Computed values

r2SCAN+rVV10 gives GaCr₂V₂Se₈ [Imm2, orthorhombic] a net magnetization of 0.69 μB/atom.
WC predicts that Co (cobalt) [P6/mmm, hexagonal] has a net magnetization of 1.61 μB/atom. In experiments on Co (P63/mmc), the saturation moment per atom is 1.71 μB.
DFT-HSE06 predicts that Ni₄GdAs₂ [P4₂/mnm, tetragonal] has a net magnetization of 1.25 μB/atom.
DFT (LDA) predicts that the (100) face of VLiF₄ [Cmmm, orthorhombic] (9.6 Å film) has a net magnetization of 0.33 μB/atom.
PBEsol+SOC gives the (110) surface of Co3Cu [P4/mmm] (3.5 Å film) a net magnetization of 1.34 μB/atom.
DFT-PBEsol gives Ir₂VTe₄Se₂ [Cm, monoclinic] a net magnetization of 0.14 μB/atom.
HISS gives a sheet of SnVS₄ [Pmn2₁, orthorhombic] (2 layers) a net magnetization of 0.17 μB/atom.
DFT-PBEsol predicts that the (110) face of PuK₂Cl₆ [C2/m, monoclinic] (17.6 Å film) has a net magnetization of 0.44 μB/atom.
DFT-r2SCAN predicts that the (110) face of RuTi₃ [Fm3̄m, cubic] (8.8 Å film) has a net magnetization of 0.72 μB/atom.
DFT-PBEsol predicts that a (10-11) film of Zn₂Sr (about 14 Å thick, with Eu for the outermost Sr) has a net magnetization of 0.98 μB/atom.
DFT-PBEsol predicts that Ga₆CrLa₂ [Fm3̄m, cubic] (remark: not the ground state) has a net magnetization of 0.18 μB/atom.
DFT (LDA) predicts that CoZnMg₂F₈ [P1̄, triclinic] has a net magnetization of 0.25 μB/atom.
DFT-r2SCAN gives the (110) face of AlAg₂Ti [P4/mmm, tetragonal] (6.3 Å film) a net magnetization of 0.39 μB/atom.
DFT-r2SCAN gives Mn2Au10AlIn [I4/mmm] a net magnetization of 0.68 μB/atom.
LDA (VWN) predicts that a sheet of MnS₂ (manganese disulfide) [P3̄m1, trigonal] (1 layer) has a net magnetization of 0.96 μB/atom.
rMS-RPBEl gives the (100) face of Co₅Rh₄ [I4/mmm, tetragonal] (7.7 Å film) a net magnetization of 1.38 μB/atom.